* Be1 Cu1 Ga1 Se3 (C2221), temperature: 600, bands: hse06, carriers: electrons, doping: 19: perturbation theory (r2SCAN) high-frequency dielectric constant ε∞ used in the AMSET calculation 7.6
* La3Ga5SnO14 (P321): r2SCANh calculated lowest direct bandgap 5.13 eV, calculated fundamental gap including spin–orbit effects 5.02 eV, density 6.04 g/cc, energy above the convex hull of competing phases -4 meV/atom; vs experiment: band gap = 4.6 eV (langasite family), band gap = 4.6 eV (UV-vis absorption edge)
* breyite (calcium metasilicate): r2SCAN, averaged at 300 K, over all directions average effective mass of holes 3.14 m_e
* Ta3Co5B2 (P4/mbm): DFT-r2SCAN heat of formation -0.4 eV/atom